Computed values

As measured, SnO (P4/nmm) has a volume of 17.48 Å³/atom (diffraction). According to revPBE, α-SnO (P4/nmm) has a volume of 20.5 Å³/atom.